At the r²SCAN level, Sr2GeSe3 in P-3m1 shows a volume per atom of 28.2 A^3/atom.
At the SevenNet-0+D3(BJ) (machine-learned potential) level, tetragonal LaLuNb2O8 in I-4, tetragonal shows a volume per atom of 13.0 A^3/atom.
At the MACE-MPA-0 (machine-learned potential) level, rhombohedral Cs2Sn2O3 in R-3m, rhombohedral shows a volume per atom of 29.1 A^3/atom. In experiments on Cs2Sn2O3 (Pnma), the volume is 26.63 Å³/atom (diffraction).
At the PET-OMat-S+D3(BJ) (machine-learned potential) level, cubic ordered Mg0.75Cd0.25Te in P-43m, cubic shows a volume per atom of 33.4 A^3/atom.
According to GFN1-xTB (tight binding), trigonal SnGeSi4 in P3m1, trigonal (P = 4 GPa) has a volume per atom of 22.8 A^3/atom.
According to r²SCAN, monoclinic MgSiP2 in Cm, monoclinic has a volume per atom of 21.0 A^3/atom. In the lab, MgSiP2 (I-42d) shows a volume of 20.65 Å³/atom (diffraction).
At the r2SCAN-L level, cubic FeGaSi in F-43m, cubic (remark: doubtful: a missing or small moment may come from starting with too little spin, or none) shows a volume per atom of 14.0 A^3/atom.
At the GGA-PBEsol level, orthorhombic K3F2Br in Immm, orthorhombic shows a volume per atom of 24.8 A^3/atom.
According to HSE12s, hexagonal Sn2PbSi in P-6m2, hexagonal has a volume per atom of 32.2 A^3/atom.
At the GFN1-xTB (tight binding) level, orthorhombic ordered Ga0.75Al0.25P0.25As0.75 in Pmm2, orthorhombic (+0.5% (001) biaxial strain) shows a volume per atom of 23.2 A^3/atom.
At the GAM level, WNi3 in I4/mmm shows a volume per atom of 11.8 A^3/atom.
At the SevenNet-0 (machine-learned potential) level, tetragonal Ti2PtRhCu2Al2 in P-4m2, tetragonal (remark: doubtful: it relaxed to a cell whose proportions differ from the given one's by over 8%) shows a volume per atom of 14.2 A^3/atom.
According to r²SCAN, ZrSi2O6 in P-31m has a volume per atom of 9.4 A^3/atom.
At the HSE06 level, orthorhombic V2Ru5Ir in Amm2, orthorhombic shows a volume per atom of 13.3 A^3/atom.
At the SevenNet-l3i5 (machine-learned potential) level, orthorhombic CrSi2 in Fddd, orthorhombic shows a volume per atom of 11.8 A^3/atom. In the lab, CrSi2 (P6422) shows a volume of 12.02 Å³/atom (diffraction).
According to optPBE-vdW, AgIn3As2S2 in P-4m2 (at 1.5 GPa) has a volume per atom of 27.0 A^3/atom.
At the r2SCAN+rVV10 level, cubic BaPbMo2O6 in Fm-3m, cubic shows a volume per atom of 12.9 A^3/atom.
According to GGA-PBEsol, trigonal TlZnInCl6 in P312, trigonal has a volume per atom of 28.0 A^3/atom.
According to PET-OMat-S (machine-learned potential), CuPt-ordered InP0.5As0.5 in R3m, rhombohedral has a volume per atom of 28.0 A^3/atom.
At the GGA-PBEsol level, trigonal ordered Ga0.5Al0.5As in P3m1, trigonal (+1.5% (0001) biaxial strain) shows a volume per atom of 23.3 A^3/atom.
At the r²SCAN level, orthorhombic Nb3Mo2 in Fmmm, orthorhombic shows a volume per atom of 16.9 A^3/atom.
According to r2SCAN+SOC, monoclinic Rb2ThPbS4 in P2/m, monoclinic has a volume per atom of 30.3 A^3/atom.
According to HSE06, orthorhombic HfTa2C2 in Immm, orthorhombic has a volume per atom of 13.7 A^3/atom.
According to rev-vdW-DF2, 1T-HfSe2 (uniaxially strained by +1% along [0001]) has a volume per atom of 25.1 A^3/atom.
According to r²SCAN, Ga2Al5P4Sb3 in R3m (+3% biaxial strain in the (11-20) plane) has a volume per atom of 25.1 A^3/atom.
At the HSE06 level, trigonal InAl3P3Bi in P3m1, trigonal (P = 4.5 GPa) shows a volume per atom of 23.0 A^3/atom.
According to PBE0-1/3, Ge5SSe3Te in R3m has a volume per atom of 23.9 A^3/atom.
At the vdW-DF-cx level, trigonal AuCuZn in P3m1, trigonal shows a volume per atom of 14.2 A^3/atom.
At the HSE06 level, tetragonal ordered Sn0.5Ge0.5Se0.5Te0.5 in P4mm, tetragonal (P = 3 GPa) (remark: doubtful: the cells may differ in a second way, such as a distortion that only some of them made, so their differences needn't come from the stated change) shows a volume per atom of 26.5 A^3/atom.
At the HSE06 level, rhombohedral ordered In0.5Ga0.5P0.5As0.5 in R3m, rhombohedral shows a volume per atom of 24.3 A^3/atom.
According to HISS, inverse Heusler Mn2RuSn has a volume per atom of 16.1 A^3/atom.
According to rigid-ion Morse (force field), Ba4Sr2ZrO8 in I4/mmm has a volume per atom of 20.1 A^3/atom.